Computed values

ScTaRu (space group Pmmm, no. 47), on the lattice of HfScRu; r²SCAN; electronic DOS in a window of about ±0.4 eV centered on the Fermi energy 0.740 states/eV per atom
FePt6Au (space group I4/mmm); BEEF-vdW; electronic DOS in a window of about ±0.4 eV centered on the Fermi energy 1.109 states/eV per atom; maximum spin magnetic moment on a single atom 3.222 μ_B
Pd$_{2}$CuSn (space group Pmmm, no. 47), at 4 GPa; optPBE-vdW; electronic DOS in a window of about ±0.4 eV centered on the Fermi energy 0.476 states/eV per atom; enthalpy relative to the P4/mmm phase 26.43 meV/atom
Sr$_{2}$CuNiO$_{3}$Se (space group P4/nmm, no. 129); DFT-LDA; electronic DOS in a window of about ±0.4 eV centered on the Fermi energy 0.476 states/eV per atom; electron spin polarization in an energy window around E$_{F}$ -1.86 %; maximum spin magnetic moment on a single atom 0.695 μ_B
Y$_{4}$Sb$_{3}$Bi (space group Fmmm, no. 69); r²SCAN; electronic DOS in a window of about ±0.4 eV centered on the Fermi energy 0.110 states/eV per atom
Be$_{12}$V (space group I4/mmm, no. 139); r²SCAN; electronic DOS in a window of about ±0.4 eV centered on the Fermi energy 0.189 states/eV per atom; electron spin polarization in an energy window around E$_{F}$ -5.59 %; maximum spin magnetic moment on a single atom 0.663 μ_B
Hf$_{3}$Zr$_{2}$CrN$_{6}$ (space group P2/m, no. 10), +2% uniaxial strain along [100]; r²SCAN; electronic DOS in a window of about ±0.4 eV centered on the Fermi energy 0.314 states/eV per atom; electron spin polarization in an energy window around E$_{F}$ -0.72 %; maximum spin magnetic moment on a single atom 2.467 μ_B
Zr8Ru3Pd (space group P4/mmm); BLYP; electronic DOS in a window of about ±0.4 eV centered on the Fermi energy 0.833 states/eV per atom
Ti6AlGa2N3 (space group C2/m), on the lattice of Zr6AlGa2N3; HISS+SOC; electronic DOS in a window of about ±0.4 eV centered on the Fermi energy 0.459 states/eV per atom
Co3B (space group I-42m); r²SCAN; electronic DOS in a window of about ±0.4 eV centered on the Fermi energy 0.737 states/eV per atom; electron spin polarization in an energy window around E$_{F}$ -52.77 %; maximum spin magnetic moment on a single atom 1.719 μ_B; vs observed: Co3B (Pnma): ordered moment 1.116 μB (for Co, saturation magnetization)
W7Rh6 (space group R-3m); MS-B86bl; electronic DOS in a window of about ±0.4 eV centered on the Fermi energy 0.717 states/eV per atom
Pd$_{3}$TiTeSe$_{7}$ (space group Cm, no. 8); mBEEF; electronic DOS in a window of about ±0.4 eV centered on the Fermi energy 0.323 states/eV per atom
Y$_{6}$AsP$_{4}$Bi (space group C2/m, no. 12), +0.8% uniaxial strain along [001]; DFT-LDA; electronic DOS in a window of about ±0.4 eV centered on the Fermi energy 0.158 states/eV per atom
TiCr$_{2}$AlC$_{2}$ (chromium titanium aluminum carbide) (space group P6$_{3}$/mmc, no. 194), at 5 GPa; OFR2; electronic DOS in a window of about ±0.4 eV centered on the Fermi energy 0.553 states/eV per atom; electron spin polarization in an energy window around E$_{F}$ 30.52 %; maximum spin magnetic moment on a single atom 1.084 μ_B
TaPt$_{6}$Pb (space group Cmmm, no. 65), P4/mmm order; GGA-PBEsol; electronic DOS in a window of about ±0.4 eV centered on the Fermi energy 0.557 states/eV per atom
Ba$_{3}$Sc$_{2}$HfO$_{9}$ (space group P$\bar{3}$m1, no. 164), +1% biaxial strain in the (0001) plane; MVS; electronic DOS in a window of about ±0.4 eV centered on the Fermi energy 0.804 states/eV per atom
Y$_{3}$Co$_{7}$Cu$_{2}$ (space group R$\bar{3}$m, no. 166); r²SCAN; electronic DOS in a window of about ±0.4 eV centered on the Fermi energy 0.622 states/eV per atom; electron spin polarization in an energy window around E$_{F}$ -38.03 %; maximum spin magnetic moment on a single atom 1.636 μ_B
W$_{2}$MoAl$_{7}$Co (space group Cm, no. 8); r²SCAN; electronic DOS in a window of about ±0.4 eV centered on the Fermi energy 0.520 states/eV per atom; arithmetic mean of the Voigt and Reuss shear moduli 82.90 GPa; Hill Young's modulus E$_{H}$ 213.8 GPa; Hill-averaged Poisson ratio 0.289; polycrystalline longitudinal sound velocity 6.133 km/s; polycrystalline transverse sound velocity 3.338 km/s
CaScMn$_{2}$Ge$_{2}$ (space group P$\bar{3}$m1, no. 164), spins parallel; BEEF-vdW; electronic DOS in a window of about ±0.4 eV centered on the Fermi energy 0.815 states/eV per atom; electron spin polarization in an energy window around E$_{F}$ -48.28 %; maximum spin magnetic moment on a single atom 3.039 μ_B
ordered Ta$_{2}$Se$_{0.25}$S$_{0.75}$ (space group I4mm, no. 107); DFT-LDA; electronic DOS in a window of about ±0.4 eV centered on the Fermi energy 0.518 states/eV per atom
Y$_{5}$O$_{7}$ (space group C2/m, no. 12), +1.5% uniaxial strain along [010]; GGA-PBEsol; electronic DOS in a window of about ±0.4 eV centered on the Fermi energy 0.141 states/eV per atom; total energy per atom referenced to zero strain 2.273 meV/atom; uniaxial stress (tension positive) 3.657 GPa
IrCo$_{2}$AgAl$_{4}$ (space group C2/m, no. 12), C2/m order; r²SCAN; electronic DOS in a window of about ±0.4 eV centered on the Fermi energy 0.427 states/eV per atom
SrCuNiP2 (space group F222), F222 order; GGA-PBEsol; electronic DOS in a window of about ±0.4 eV centered on the Fermi energy 0.323 states/eV per atom; energy per atom referenced to the I$\bar{4}$m2 atomic arrangement -4.628 meV/atom
Hf$_{2}$Te (space group C2/m, no. 12); GGA-PBEsol; electronic DOS in a window of about ±0.4 eV centered on the Fermi energy 0.741 states/eV per atom